Simulation summary

Q: What does MVS give for Nb3MoCN2(100) [Immm, orthorhombic] (10.9-Å-thick slab)?
A: The theoretical E_gap is 0.00 eV.

Task: estimate the hybrid DFT (HSE06) result for Zn2Pt3Si [R-3m, rhombohedral].
Answer: theoretical E_gap 0.00 eV

Q: What does HSE12s give for Sc5SiS4(110) [I4/m, tetragonal] (5.8-Å-thick slab)?
A: The theoretical E_gap is 0.00 eV.

Q: What does HSEsol give for Rb2AgPS4(001) [P-1, triclinic] (10.1-Å-thick slab)?
A: The theoretical E_gap is 3.35 eV.
In the lab, bulk Rb2AgPS4 (P-1) shows a band gap of 2.6 eV (298 K, diffuse reflectance).

Q: What does HSEsol give for Mo6Ni7 [R-3m, rhombohedral]?
A: The theoretical E_gap is 0.00 eV.

Q: What does DFT-PBEsol give for 3R-calcium digermanide(11-20) (3.9-Å-thick slab)?
A: The theoretical E_gap is 0.00 eV.

Q: What does WC give for the (001) surface of SrTlO2Br [P21/m] (16.4 Å film)?
A: The theoretical E_gap is 1.74 eV.

Task: estimate the DFT-PBEsol result for Ga5N2P2Sb(11-20) [R3m, rhombohedral] (7.3-Å-thick slab) (remark: doubtful: the gap is so narrow that the bands may be crossed or inverted).
Answer: theoretical E_gap 0.13 eV

Q: What does PBEsol+DMFT give for TaMoSi(100) [Pnma, orthorhombic] (6.8-Å-thick slab)?
A: The theoretical E_gap is 0.00 eV.

Q: What does DFT (r2SCAN) give for ordered Hf0.5Zr1.5Se3 [R3, rhombohedral]?
A: The theoretical E_gap is 0.00 eV.

Task: estimate the DFT (r2SCAN) result for W2Co4NiPt [Cmmm, orthorhombic].
Answer: theoretical E_gap 0.00 eV

Task: estimate the hybrid DFT (HSE06) result for TiRhCu(110) [I4mm, tetragonal] (11.1-Å-thick slab).
Answer: theoretical E_gap 0.00 eV

Q: What does DFT (r2SCAN) give for Rh3GeBi2(100) [Cmc2_1, orthorhombic] (11.6-Å-thick slab)?
A: The theoretical E_gap is 0.00 eV.

Q: What does hybrid DFT (HSE06) give for AgCuAu2Sn2 [Cmme, orthorhombic]?
A: The theoretical E_gap is 0.00 eV.

Q: What does PBEsol+DMFT give for Fe3Si4(010) [C2/m, monoclinic] (3.6-Å-thick slab)?
A: The theoretical E_gap is 0.00 eV.

Q: What does hybrid DFT (HSE06) give for Cu2MnSiS4(100) [I-42m, tetragonal] (13.2-Å-thick slab)?
A: The theoretical E_gap is 0.86 eV.

Task: estimate the DFT-PBEsol result for a (110)-oriented film of Y2RuCo (approx. thickness 7 Å, Fe instead of the outermost Co).
Answer: theoretical E_gap 0.00 eV

Task: estimate the DFT (r2SCAN) result for W2TiVO8 [Imm2, orthorhombic].
Answer: theoretical E_gap 0.00 eV

Q: What does DFT-PBEsol give for the (010) surface of In2AlSb3 [Imm2] (20.3 Å film)?
A: The theoretical E_gap is 0.64 eV.

Task: estimate the vdW-DF result for CaNiGa2(110) [Cmcm, orthorhombic] (7.4-Å-thick slab).
Answer: theoretical E_gap 0.00 eV

Q: What does DFT-PBEsol give for RbAgH2Br4(100) [I222, orthorhombic] (9.2-Å-thick slab)?
A: The theoretical E_gap is 2.26 eV.

Task: estimate the hybrid DFT (HSE06) result for the (010) surface of InAl3P3As [Cm] (6.0 Å film).
Answer: theoretical E_gap 1.13 eV

Task: estimate the hybrid DFT (HSE06) result for MnAu5Cu6(001) [Immm, orthorhombic] (5.9-Å-thick slab).
Answer: theoretical E_gap 0.00 eV

Q: What does DFT (LDA) give for ReO3-type scandium trifluoride?
A: The theoretical E_gap is 6.09 eV.

Task: estimate the DFT (LDA) result for Ca2Pd6Sn(0001) [P-3m1, trigonal] (17.9-Å-thick slab).
Answer: theoretical E_gap 0.00 eV

Q: What does hybrid DFT (HSE06) give for HfTiNbN3(11-20) [P3m1, trigonal] (6.2-Å-thick slab)?
A: The theoretical E_gap is 0.00 eV.

Task: estimate the rVV10 result for a nanosheet of CoPt3Se8 [R-3m, rhombohedral] (thickness 1 layer).
Answer: theoretical E_gap 0.00 eV

Q: What does hybrid DFT (HSE06) give for Sr4In2Ga(10-11) [R-3m, rhombohedral] (4.8-Å-thick slab)?
A: The theoretical E_gap is 0.00 eV.

Q: What does HISS+SOC give for a nanosheet of ordered MoSe1.5Te0.5 [C2/m, monoclinic] (thickness 1 layer)?
A: The theoretical E_gap is 1.74 eV.
When MoSe1.5Te0.5 (alloy, P63/mmc) is measured, the optical gap is 1.42 eV (1 layer, photoluminescence peak).

Task: estimate the hybrid DFT (HSE06) result for NbMoSi(10-10) [P-62m, hexagonal] (6.0-Å-thick slab).
Answer: theoretical E_gap 0.00 eV

Q: What does DFT (r2SCAN) give for the (110) surface of Al4Si [I4/m] (13.2 Å film)?
A: The theoretical E_gap is 0.00 eV.

Q: What does HISS give for LaSeO3F(001) [P2_1/m, monoclinic] (6.7-Å-thick slab)?
A: The theoretical E_gap is 6.39 eV.